Simulation summary

- SrCd2As2 [P-3m1]: hybrid DFT (HSE06) computed band-gap energy 0.93 eV
- PdFeAc2O6 [C2/m, monoclinic]: DFT (r2SCAN) net magnetization 0.00 Bohr magnetons per atom
- YbH2 [P-62m, hexagonal]: PBEsol, at 300 K with vibrations vibrationally corrected PBEsol equilibrium volume at 300 K 10.85 Å3/atom; vs measured: YbH2 (Fm-3m): volume = 12.08 Å³/atom (diffraction)
- MgHCl [P4/nmm]: rev-vdW-DF2 computed band-gap energy 2.04 eV